Computed values

Formula & Symmetry & Case & Functional & Remark & Calculated smallest direct gap [eV] & experiment \\
\hline
SnSe₂O₆ & Pa3̄ & - & HSE06@PBE & - & 4.732 & - \\
orthorhombic lanthanum indate & - & uniaxial [010] strain of +1.5%, laterally clamped & HSE06@PBE & - & 3.918 & - \\
GeSi₅ & Imm2 & pressurized to 2 GPa & HSE06@PBE & - & 1.613 & - \\
γ-germanium nitride & - & +1% [110] uniaxial strain & HSE06 & - & 3.069 & - \\
CsI (cesium iodide) & Fm3̄m & - & GW (G0W0@PBE) & - & 6.239 & CsI (Pm-3m): band gap 6.2 eV \\
Ba₂ZrTiO₆ & P4/mmm & uniaxial [001] strain of +1%, laterally clamped & PBEsol & - & 1.974 & - \\
HfSi2N4 & Pm & on the lattice of GeSi2N4 & GFN1-xTB (tight binding) & - & 1.126 & - \\
body-centered tetragonal zinc oxide & - & - & PBE0 & - & 3.170 & ZnO (P63mc): band gap 3.37 eV (300 K) \\
RuSe₂ (ruthenium diselenide) & Pnnm & - & GW (G0W0@PBE) & - & 1.081 & - \\
brownmillerite Sr₂In₂O₅ & - & -1% [001] uniaxial strain & WC & - & 0.955 & - \\
Li4SrS2Br2 & P4/mmm & - & HSE06@PBE & - & 3.829 & - \\
GaAl₃Sb₄ & Cm & - & HSE06@PBE & - & 1.396 & - \\
InSbSeTe2 & R3m & - & r2SCAN+D4 & - & 0.221 & - \\
InGa₃N₄ & Cm & ε_biax = -3% in the (100) plane & r2SCAN+rVV10 & - & 1.340 & InGa3N4 (alloy, P63mc): band gap 2.55 eV (film, 105 nm, 295 K, optical transmission) \\
BrF₃ (bromine trifluoride) & Cmc2₁ & under biaxial strain of +1% in the (001) plane, other dimensions fixed & vdW-DF-C09 & doubtful: it relaxed to a cell whose proportions differ from the given one's by over 8% & 1.897 & - \\
InSe (indium monoselenide) & - & free-standing 2D crystal & r2SCAN & - & 2.400 & - \\